DFT results

Calculations on Fe3Al [Fm-3m] with r2SCAN yield an enthalpy of formation of -0.14 eV per atom. Experiment gives it a formation enthalpy of -78 kJ/mol, or -0.202 eV/atom (assessed experimental data).

With r2SCAN, we obtain for Ca2AgIn [Pmma] an enthalpy of formation of -0.43 eV per atom.